DFT results

According to GGA-PBE, Sc3V2Ga4 [P63/mcm] has a density of 5.41 g/cm³, a cohesive energy of 4.12 eV/atom and a states at Fermi level of 0.54 per eV per atom.
At the r²SCAN level, CsInSnCl$_{6}$ [#33] shows an electronic permittivity by r2SCAN of 2.84.
At the the Bethe-Salpeter equation (on r2SCAN's bands) level, LiLuO$_{2}$ [#61] shows a binding energy of the lowest singlet exciton by the Bethe-Salpeter equation of 0.392 eV, a height of the first bright exciton above the lowest singlet of 0.000 meV and a separation of the lowest singlet from the first that isn't dark of 0.000 meV.
At the r2SCAN+rVV10 level, BaTa$_{2}$WSe$_{6}$ [#182] shows a bulk modulus of 61 GPa.
According to GGA-PBE, Ta$_{5}$GeB$_{2}$ [#140] has a density of 14.44 g/cm³, an energy above competing phases of -43 meV/atom, a cohesive energy of 7.71 eV/atom and a states at Fermi level of 0.34 per eV per atom.
At the r²SCAN level, Ru$_{4}$Pt$_{4}$Sb [#65] shows a shear modulus of 111.6 GPa and a Young's modulus of 289 GPa.
At the r²SCAN level, CsMnScTe3 [Cmcm] shows a volume of 35.1 Å³ per atom.
According to r²SCAN, RbV$_{2}$HTe$_{2}$ [#123] has a density of 5.15 g/cm³, an energy above competing phases of -65 meV/atom and a cohesive energy of 3.58 eV/atom.
Measurements on Sr2Si (Pnma) find a volume of 33.35 Å³/atom (diffraction). According to r2SCAN+rVV10, cubic Sr2Si [Fm-3m] has a volume of 36.6 Å³ per atom.
According to GGA-PBE, CsMnTe$_{2}$ [#119] has a magnetic moment of 1.00 μB per atom.
According to r²SCAN, Ca$_{2}$PtAu [#123] has a magnetic moment of 0.00 μB per atom.
At the HSE level, MgCdBe$_{2}$Te$_{4}$ [#121] shows a calculated least direct gap of 2.92 eV.
As measured, MnO2 (phase not stated) has a density of 5 g/cm³ (298 K). According to r2SCAN+U, MnO$_{2}$ [#60] has a density of 5.28 g/cm³.
At the DD-r2SCANH level, Si(OH)$_{4}$ [#88] shows a calculated band gap of 10.88 eV.
At the r²SCAN level, Tl2MgF4 [I4/mmm] shows a density of 7.40 g/cm³, an energy above competing phases of -6 meV/atom and a cohesive energy of 4.08 eV/atom.
According to r²SCAN, Ba$_{2}$Be$_{2}$O(BO$_{3}$)$_{2}$ [#149] has a volume of 12.4 Å³ per atom.